MoZrN2 (space group P4/mmm) by GGA-PBEsol -> minimum optical phonon frequency ω_min at the Γ point (imaginary modes negative) -112.7 cm⁻¹
TiSiO4 (space group F-43m) by GGA-PBE -> Voigt–Reuss–Hill shear modulus 25.70 GPa, modulus of elasticity (Hill average) 71.59 GPa, C11 133.8 GPa, C12 99.83 GPa, C44 33.97 GPa
NbP (space group I41md), uniaxial strain ε = -3% along [110] by GGA-PBEsol -> unit-cell edge length a 3.268 Å, lattice constant c 11.47 Å, theoretical density 6.717 g cm⁻³, mean nearest-neighbor separation 2.473 Å, shortest bond length from P to its first coordination sphere 2.473 Å, longest P–X distance (X = first-shell neighbor) 2.536 Å; vs experiment: unstrained NbP (β, I41md): density 6.48 g/cm³; unstrained NbP (β, NbAs type, I41md): a = 3.334, c = 11.378 Å
PdCo2 (space group Immm), under biaxial strain of +1.5% in the (001) plane by SevenNet-0 (machine-learned potential) (remark: doubtful: it relaxed to a cell whose proportions differ from the given one's by over 8%) -> atomic volume 13.0 Å³/atom
RbKCa2F6 (space group Fm-3m) by HSE06@PBE -> theoretical lowest direct bandgap 8.565 eV
ReMoW2S8 (space group Pmm2), +1.5% [100] uniaxial strain, lateral dimensions fixed by PBE+D3(BJ) -> theoretical VBM–CBM gap 0.00 eV
Pd2CaGe2 (space group I4/mmm), under biaxial strain of -1.5% in the (001) plane by r²SCAN -> unit-cell edge length a 4.225 Å, lattice constant c 10.37 Å, theoretical density 7.147 g cm⁻³, mean nearest-neighbor separation 2.648 Å, shortest bond length from Ge to its first coordination sphere 2.500 Å, longest Ge–X distance (X = first-shell neighbor) 2.509 Å; vs experiment: unstrained Pd2CaGe2 (ThCr2Si2-type tetragonal, I4/mmm): a = 4.322, c = 9.967 Å (300 K, powder XRD)
Ta3Nb2 (space group I4/mmm) by GGA-PBEsol -> ΔH_f 0.00 eV per atom
Au3PS4 (space group Pmn21), with the lattice vectors of Ag3PS4 by LAK -> theoretical lowest direct bandgap 1.527 eV
CdB2ZrO6 (space group R-3), under biaxial strain of +2% in the (0001) plane by GGA-PBEsol -> atomic volume 11.0 Å³/atom
PtPdS2 (space group Pmmm), Pmmm configuration, 33% heteroatomic pairs by MACE-MPA-0 (machine-learned potential) -> atomic volume 19.2 Å³/atom
β-Si3N4, uniaxial strain ε = +1% along [0001] by GGA-PBEsol -> energy relative to the unstrained structure 1.516 meV/atom, tension-positive uniaxial stress 4.785 GPa